Computed values

Formula & Symmetry & experimental value & Theory & Result \\
\hline
rock-salt baria & Fm$\bar{3}$m & electronic permittivity 3.83 & DFT-PBEsol & clamped-ion dielectric permittivity ε(∞) 4.28; lowest zone-center optical phonon frequency 77 cm⁻¹; frequency of the highest optical mode at the Γ point (LO–TO splitting included) 394 cm⁻¹; average frequency of the IR-active modes 77 cm⁻¹ \\
CsSbO2 & C2/c & - & PBEsol, with the gap widened to HSE06's & ion-clamped dielectric constant (E$_g$ increased to the HSE06 value) 3.3; total (electronic + ionic) dielectric constant with the gap shifted to that of HSE06 10.2 \\
trigonal NiSbTe & P3m1 & - & r2SCAN+rVV10 & total magnetic moment per atom 0.00 μB per atom \\
monoclinic AgTiO(AsO$_4$) & P2$_1$/c & - & DFT-r2SCAN & calculated Kane energy at the minimum direct band gap 0.03 eV \\
monoclinic RbSbO$_2$ & C2/c & - & DFT-r2SCAN & crystal density 4.71 g cm⁻³; energy above the convex hull of competing phases -37 meV/atom; cohesive energy E$_c$ 3.88 eV per atom \\
TiMo & Fd-3m & - & linear response in PBEsol & electron-phonon coupling strength 0.99 \\
MgIn2Te4 & I-4 & - & DFT-HSE06 & calculated band-gap energy 2.03 eV \\
rhombohedral LiPF$_6$ (lithium hexafluorophosphate) & R$\bar{3}$ & formation enthalpy -2296 kJ/mol, or -2.975 eV/atom (298.15 K) & DFT-r2SCAN & formation energy from the elements -2.96 eV per atom \\
monoclinic ScBO$_3$ (scandium orthoborate) & C2/c & - & DFT-r2SCAN & total magnetic moment per atom 0.00 μB per atom \\
SrPtAl & Pnma & - & DFT-r2SCAN & cell volume per atom 22.7 A^3/atom \\
monoclinic Zn$_5$Zr$_2$Se$_4$Cl$_{10}$ & P2 & - & a calculation of effective masses (r2SCAN on HSE06+D3's structure, without spin-orbit coupling) & separation ΔE between the top valence band and the next lower band at the hole band edge 0.11 eV; minimum energy separation to the next conduction band for states near the CBM 0.00 eV; smallest separation ΔE$_{min}$ to the next band for near-edge hole states 0.04 eV; absolute CBM offset between spin channels 0.00 eV; abs(E$_v$↑ − E$_v$↓) 0.00 eV \\
orthorhombic intermetallic SrPdGa$_3$ & Cmcm & - & DFT-r2SCAN & Drude plasma frequency calculated with r2SCAN 4.10 eV; 300 K resistivity of 8-nm-wide square nanowires calculated with the r²SCAN functional 38.7 μΩ·cm; r2SCAN electron-phonon resistivity at 77 K in the Ziman approximation 3.91 μΩ·cm; temperature coefficient of resistivity (TCR) due to electron-phonon scattering at 300 K, calculated with r2SCAN 0.353 % per K; Drude momentum relaxation time at T = 300 K calculated with r²SCAN 13.3 fs; r2SCAN electrical resistivity anisotropy ratio (max/min) 1.41 \\